{"compound": "Fe2AsCl", "space_group": "P-6m2", "method": "r2SCAN+rVV10", "net magnetic moment [μB per atom]": 1.40}
{"compound": "HfCoNiSi2", "space_group": "P4_2/mmc", "method": "GGA-PBEsol", "net magnetic moment [μB per atom]": 0.07}
{"compound": "Co2PtCu4", "space_group": "R3m", "method": "r²SCAN", "net magnetic moment [μB per atom]": 0.57}
{"compound": "Ag2Co3F8", "space_group": "R-3m", "method": "rev-vdW-DF2", "net magnetic moment [μB per atom]": 0.69}
{"compound": "VCuBr2F", "space_group": "P2/m", "method": "AM05+U", "net magnetic moment [μB per atom]": 0.60}
{"compound": "Co", "space_group": "Cmcm", "method": "GGA-PBEsol", "net magnetic moment [μB per atom]": 1.65, "experimental value": "Co (α): saturation moment per atom 1.71 μB"}
{"compound": "Ti2AlSe4", "space_group": "Fd-3m", "system": "P = 9 GPa", "method": "GGA-PBEsol", "remark": "doubtful", "net magnetic moment [μB per atom]": 0.07}
{"compound": "NiFe", "space_group": "C2/m", "system": "-1.5% axial strain in the [010] direction", "method": "GGA-PBE", "net magnetic moment [μB per atom]": 1.62, "experimental value": "unstrained Fe0.5Ni0.5 (alloy, Fm-3m): saturation moment per atom 1.65 μB (magnetisation)"}
{"compound": "D03 triiron aluminide", "system": "fixed Fe3Ga cell", "method": "GGA-PBE", "net magnetic moment [μB per atom]": 1.50, "experimental value": "unstrained Fe3Al (Fm-3m): saturation moment per atom 1.3 μB"}
{"compound": "Fe3Ag3Sb2", "space_group": "P4mm", "method": "r²SCAN", "net magnetic moment [μB per atom]": 0.98}
{"compound": "CoAg", "space_group": "Pm-3m", "method": "r²SCAN", "net magnetic moment [μB per atom]": 0.98}
{"compound": "BaNbMnSb2", "space_group": "I-4m2", "system": "fixed BaNbMnAs2 cell", "method": "GGA-PBEsol", "net magnetic moment [μB per atom]": 0.36}